Computed values

| Crystal | Symmetry | Case | Functional | Remark | Result | experiment |
|---|---|---|---|---|---|---|
| ordered GaP₀.₅As₀.₂₅Sb₀.₂₅ | Amm2, No. 38 | - | r2SCAN | - | hole eff. mass (directional harmonic avg.) 0.153 m_e; GH 47.27 GPa; aggregate Young's modulus Y (VRH) 116.5 GPa; νH 0.232; empirical-model Hv 7.138 GPa | - |
| ordered GeS₀.₃₇₅Se₀.₂₅Te₀.₃₇₅ | C2/m, No. 12 | at 1.5 GPa | SevenNet-l3i5 (machine-learned potential) | - | mean atomic volume 22.7 Å³/atom | - |
| TiWC | P3m1 | +2% biaxial strain in the (10-10) plane | SevenNet-0 (machine-learned potential) | - | total energy per atom referenced to zero strain 12.63 meV/atom; average in-plane normal stress (+ tensile, − compressive) 7.670 GPa | - |
| La2FeAlO6 | R-3 | - | PBE | doubtful | maximum local spin moment 2.210 μ_B | - |
| MnFe₄Pt₂Ni₃ | Pm, No. 6 | -1% uniaxial strain along [010] | PBE | - | distance from nickel to the furthest atom in its first coordination sphere 2.690 angstrom; mean transverse strain ε_trans 0.260 % | - |
| Ta₆Cr₃Co₃C₂ | Imm2, No. 44 | - | PBE | - | length of lattice vector a 8.038 angstrom; b-axis length 8.072 angstrom; unit-cell edge length c 11.42 angstrom | - |
| antifluorite magnesium stannide | Fm3̄m, No. 225 | - | PW91 | - | formation energy -0.22 eV/atom | formation enthalpy = -76.57 kJ/mol (antifluorite, 300 K) |
| Mn₃Ni₃BiP₂ | P6̄, No. 174 | - | PBEsol | - | magnetic moment per atom 0.95 μB/atom | - |
| K2Pb2PSb | P3m1 | on the lattice of K2Sn2PSb | PBE | - | calculated band gap Eg 0.00 eV | - |
| rhombohedral Sb | R-3m | at 4 GPa | MACE-MPA-0 (machine-learned potential) | - | mean atomic volume 28.8 Å³/atom | Sb (R-3m) at ambient pressure: volume = 29.99 Å³/atom (78 K, diffraction) |
| Tl | P63/mmc | at 1.5 GPa | LDA | - | near-Fermi-level density of states (DOS, window half-width ≈ 0.2 eV) 0.433 states/eV per atom; avg. Fermi velocity vF 11.10 10⁵ m/s; intraband plasma frequency ωp (isotropic average) 7.572 eV; intraband plasma frequency ωp (E ∥ ab) 7.042 eV; bare c-axis plasma frequency ωp,c 8.534 eV; (ρλ)_avg over directions 11.12 10⁻¹⁶ Ω m² | - |
| Cu₂Pt | Immm, No. 71 | - | PET-OMat-S (machine-learned potential) | - | mean atomic volume 13.2 Å³/atom | - |
| Sb2Te3 | R-3m | at 1.5 GPa | PBE+D3(BJ) | - | dilatation ΔV/V -3.217 % | - |
| YSc3AlN5 | R3m | - | MACE-MPA-0 (machine-learned potential) | - | K0 192 GPa | - |
| Mn3Fe4Ni | C2/m | - | SevenNet-0 (machine-learned potential) | doubtful: it relaxed to a cell whose proportions differ from the given one's by over 8% | K0 115 GPa | - |
| layered hexagonal scandium nitride | - | - | PBEsol | - | lowest Γ-point phonon frequency excluding acoustic modes (imaginary reported as negative) 246.0 1/cm | - |
| ordered GaAl₀.₅In₀.₅O₃ | Cm, No. 8 | - | PBE | - | mean atomic volume 11.6 Å³/atom | - |
| ordered Hf₀.₅Zr₀.₅O₂ | Pc, No. 7 | - | WC | doubtful: it includes the strain energy of another functional's geometry | formation energy -3.55 eV/atom | - |
| WZ indium arsenide | - | - | LDA | - | K0 60 GPa | InAs (F-43m): bulk modulus = 58 GPa (300 K) |
| Pb₇GeO₈ | Cm, No. 8 | - | r2SCAN | - | calculated band gap Eg 1.35 eV | - |
| Zn₂Sb₂Te₅ | P3̄m1, No. 164 | - | PET-OMat-S (machine-learned potential) | doubtful: it includes the strain energy of another functional's geometry | formation energy -0.14 eV/atom | - |
| ordered VWSn₀.₂₅Si₀.₇₅ | P4̄3m, No. 215 | on the lattice of V4Co4SnSi3 | vdW-DF-cx | - | near-Fermi-level density of states (DOS, window half-width ≈ 0.4 eV) 0.913 states/eV per atom; spin polarization ratio near the Fermi energy 2.10 %; maximum local spin moment 0.774 μ_B | - |
| K₂AgVTe₄ | Fddd, No. 70 | - | PBEsol | - | electron band mass 1.19 m_e | - |
| Li₂Cu₂SnS₄ | I4̄2m, No. 121 | - | PBE | - | theoretical density 3.548 g cm⁻³; mean nearest-neighbour distance 2.430 angstrom; length of lattice vector a 5.884 angstrom; unit-cell edge length c 10.49 angstrom; mean bond length between the Sn site and its 4 nearest neighbours 2.465 angstrom | - |
| trigonal Te | P3221 | - | PBE+D3(BJ) | - | lowest Γ-point phonon frequency excluding acoustic modes (imaginary reported as negative) 81.12 1/cm | - |
| ordered PbZr₀.₅Ti₀.₅O₃ | I4/m, No. 87 | -1.5% biaxial strain in the (001) plane | PBEsol | doubtful | hole eff. mass (directional harmonic avg.) 0.449 m_e | - |
| Ge₁₁Sn | Cm, No. 8 | - | GFN1-xTB (tight binding) | - | mean atomic volume 24.9 Å³/atom | - |
| α-cesium fluorosulfite | - | -1% biaxial strain in the (001) plane | PBEsol | - | distance from fluorine to the furthest atom in its first coordination sphere 1.753 angstrom; strain perpendicular to the (001) plane 0.743 % | - |
| NiAs-type PtBi | P63/mmc | - | r2SCAN | - | mean atomic volume 23.1 Å³/atom | volume = 22.13 Å³/atom (diffraction) |
| Al₃AsSb₂ | P3m1, No. 156 | on the lattice of Ga3AsSb2 | PBE | - | mean nearest-neighbour distance 2.588 angstrom; mean bond length between the Al site and its 4 nearest neighbours 2.629 angstrom | - |
| tungsten ditelluride (WTe₂) | - | atomically thin sheet | SCAN | - | VBM depth below vacuum 4.82 eV | - |
| ordered SnSi₁.₅Ge₁.₅C | R3m, No. 160 | +2.4% biaxial strain in the (0001) plane, other dimensions held | PBEsol | - | near-Fermi-level density of states (DOS, window half-width ≈ 0.2 eV) 0.129 states/eV per atom; total energy per atom referenced to zero strain 12.11 meV/atom; average in-plane normal stress (+ tensile, − compressive) 4.165 GPa | - |